Calculated properties

* BiAsSe3 (R3m), at 3 GPa: rVV10 (remark: without LO-TO splitting) top zone-centre optical mode 208 cm-1
* Cu₅Ag (F-43m, #216): MACE-MPA-0 (machine-learned potential) (remark: without LO-TO splitting) top zone-centre optical mode 339 cm-1
* AuNiSb₂ (P-3m1, #164): SevenNet-0 (machine-learned potential) (remark: without LO-TO splitting) top zone-centre optical mode 168 cm-1
* AgCu₂I₄ (P-42m, #111), -2.4% biaxial strain in the (001) plane: GFN1-xTB (tight binding) (remark: without LO-TO splitting) top zone-centre optical mode 198 cm-1
* Cu₈Ga (I4/mmm, #139): GFN1-xTB (tight binding) (remark: without LO-TO splitting) top zone-centre optical mode 147 cm-1
* Co₂AlGe (P4/mmm, #123): SevenNet-0 (machine-learned potential) (remark: without LO-TO splitting) top zone-centre optical mode 306 cm-1
* rhombohedral perovskite LaCuO₃, +1.2% uniaxial strain along [11-20]: PBEsol (remark: without LO-TO splitting) top zone-centre optical mode 588 cm-1
* GaAl₂B₂As₅ (R3m, #160): PET-OMat-S (machine-learned potential) (remark: without LO-TO splitting) top zone-centre optical mode 653 cm-1
* Hf₂ZrSSe₅ (Cm, #8), -2% biaxial strain in the (001) plane: rVV10 (remark: without LO-TO splitting) top zone-centre optical mode 289 cm-1
* Sr₂BaAl (P4mm, #99): r2SCAN (remark: without LO-TO splitting) top zone-centre optical mode 174 cm-1
* SnGeSSe (R3m): MACE-MPA-0 (machine-learned potential) (remark: without LO-TO splitting) top zone-centre optical mode 217 cm-1
* TaTiZnGa (I-4m2, #119): PET-MAD-S 1.6 (machine-learned potential) (remark: without LO-TO splitting) top zone-centre optical mode 264 cm-1
* InB₃P₃As (P3m1, #156): r2SCAN (remark: without LO-TO splitting) top zone-centre optical mode 774 cm-1
* Al₃P₂As (Imm2, #44), -0.8% biaxial strain in the (001) plane: r2SCAN (remark: without LO-TO splitting) top zone-centre optical mode 442 cm-1
* GaAl2BAs4 (P3m1): PBEsol (remark: without LO-TO splitting) top zone-centre optical mode 606 cm-1
* TaWCo4 (Cmmm), on the lattice of TaWMo4: r2SCAN (remark: doubtful; without LO-TO splitting) top zone-centre optical mode 173 cm-1
* Sn₅S₂Se₂Te (R3m, #160), on the lattice of Ge5S2Se2Te: PET-MAD-S 1.6 (machine-learned potential) (remark: without LO-TO splitting) top zone-centre optical mode 246 cm-1
* PbZn₄Te₅ (Imm2, #44): PBEsol (remark: without LO-TO splitting) top zone-centre optical mode 187 cm-1
* L21 ZrCu₂In, at 4 GPa: PET-OMAD-S (machine-learned potential) (remark: without LO-TO splitting) top zone-centre optical mode 204 cm-1
* MgZn₄SSe₄ (I-4m2, #119): SevenNet-l3i5 (machine-learned potential) (remark: without LO-TO splitting) top zone-centre optical mode 317 cm-1
* GaMoO₄F (P4/nmm, #129): r2SCAN (remark: without LO-TO splitting) top zone-centre optical mode 999 cm-1
* HgMg₃Se₃Te (P3m1, #156), +1.2% biaxial strain in the (11-20) plane: PET-OMat-S+D3(BJ) (machine-learned potential) (remark: without LO-TO splitting) top zone-centre optical mode 296 cm-1
* Ni₂Al (Fd-3m, #227): HSE06 (remark: without LO-TO splitting) top zone-centre optical mode 434 cm-1
* Cu2CdSnS2Te2 (Fmm2), at 2 GPa: r2SCAN (remark: without LO-TO splitting) top zone-centre optical mode 308 cm-1
* M-type yttrium tantalate, +2% uniaxial strain along [100]: PET-OMAD-S (machine-learned potential) (remark: without LO-TO splitting) top zone-centre optical mode 794 cm-1 [expt.: unstrained YTaO4 (C2/c): highest zone-centre phonon 825 cm⁻¹ (powder, Raman at room temperature)]
* EuFCl (P4/nmm, #129): r2SCAN (remark: without LO-TO splitting) top zone-centre optical mode 314 cm-1
* magnesium nitride (R-3c, #167), at 8 GPa: r2SCAN (remark: without LO-TO splitting) top zone-centre optical mode 628 cm-1
* Nb₃Ru₄Cu (I4/mmm, #139), -1.2% biaxial strain in the (001) plane: r2SCAN (remark: without LO-TO splitting) top zone-centre optical mode 274 cm-1
* copper selenite (P-1, #2): r2SCAN+D3(BJ) (remark: not the ground state; without LO-TO splitting) top zone-centre optical mode 806 cm-1
* Fr₂CuAgTiS₄ (C222, #21), +2% uniaxial strain along [010], other dimensions held: r2SCAN (remark: without LO-TO splitting) top zone-centre optical mode 416 cm-1
* HfPdAgAl (F-43m, #216), at 10 GPa: LDA (remark: without LO-TO splitting) top zone-centre optical mode 260 cm-1
* w-boron nitride (P6₃mc, #186), +1.12% shear strain between [1-100] and [11-20]: optPBE-vdW (remark: without LO-TO splitting) top zone-centre optical mode 1113 cm-1 [expt.: unstrained BN (hexagonal, AA' stacking, P63/mmc): highest zone-centre phonon 1366 cm⁻¹ (Raman spectroscopy)]